When antifluorite dipotassium monosulfide is calculated with GGA-PBEsol, the νH is 0.290, the polycrystalline longitudinal elastic wave velocity vl is 4.272 km s⁻¹, the polycrystalline shear wave velocity is 2.325 km s⁻¹ and the θD from the mean sound velocity is 241.8 K.
When TiTaC (space group P3m1) is calculated with GGA-PBE, the electronic density of states near the Fermi level (within about 0.2 eV) is 0.987 states/eV per atom and the average Fermi velocity is 2.634 10⁵ m/s.
We ran GGA-PBEsol on K₄BeP₂ (space group R3̄m) and found that its E_form is -0.36 eV/atom.
Experiment gives BN (F-43m) a volume of 5.91 Å³/atom (diffraction). When boron nitride (space group P6̄m2) (started as WC type) is calculated with rev-vdW-DF2, the volume is 5.9 Å³ per atom.
We ran GGA-PBE on IrAu (space group Pm-3m) (remark: without LO-TO splitting) and found that its highest Γ-point phonon frequency is 166 cm⁻¹.
We ran PET-OMat-S (machine-learned potential) on NbWMo₂ (space group Cmmm) and found that its GH is 97.13 GPa, its VRH Young's modulus is 256.9 GPa, its νH is 0.323, its polycrystalline longitudinal elastic wave velocity vl is 5.599 km s⁻¹, its polycrystalline shear wave velocity is 2.866 km s⁻¹ and its θD from the mean sound velocity is 375.8 K.
When clausthalite (lead monoselenide) (+2.25% biaxial strain in the (001) plane) is calculated with PET-OMAD-S (machine-learned potential), the E_strained − E_unstrained is 10.84 meV/atom and the average in-plane stress (tensile positive) is 2.561 GPa.
When ordered Sn₀.₅Ge₀.₂₅Si₀.₂₅ (space group P4̄m2) (+3% uniaxial strain along [001], other dimensions held) is calculated with B3LYP, the calculated smallest direct gap is 0.697 eV.
When cooperite (platinous sulfide) (-1.5% uniaxial strain along [001]) is calculated with GGA-PBE, the E_strained − E_unstrained is 2.438 meV/atom and the uniaxial stress (tension positive) is -2.727 GPa.
When C11b TaNi₂ is calculated with PET-OMAD-S (machine-learned potential), the GH is 71.48 GPa, the VRH Young's modulus is 192.9 GPa, the elastic tensor component C11 is 264.8 GPa, the elastic tensor component C12 is 230.9 GPa, the elastic tensor component C13 is 132.0 GPa and the elastic tensor component C33 is 407.0 GPa.
In the lab, ZnO (P63mc) shows a volume of 11.80 Å³/atom (diffraction). We ran PET-OMAD-S+D3(BJ) (machine-learned potential) on zinc-blende ZnO and found that its volume is 11.6 Å³ per atom.
When A15 Ti₃Hg (space group Pm3̄n) is calculated with GGA-PBE, the electronic density of states near the Fermi level (within about 0.2 eV) is 0.882 states/eV per atom.